* trigonal PtSnV$_{2}$Se$_{8}$ [P3m1], -1% biaxial strain in the (0001) plane: rev-vdW-DF2 volume 21.9 Å³/atom
* B2 RbI, +1% biaxial strain in the (001) plane: RPBE volume 51.6 Å³/atom; vs expt.: unstrained RbI (Fm-3m): volume = 49.21 Å³/atom (diffraction)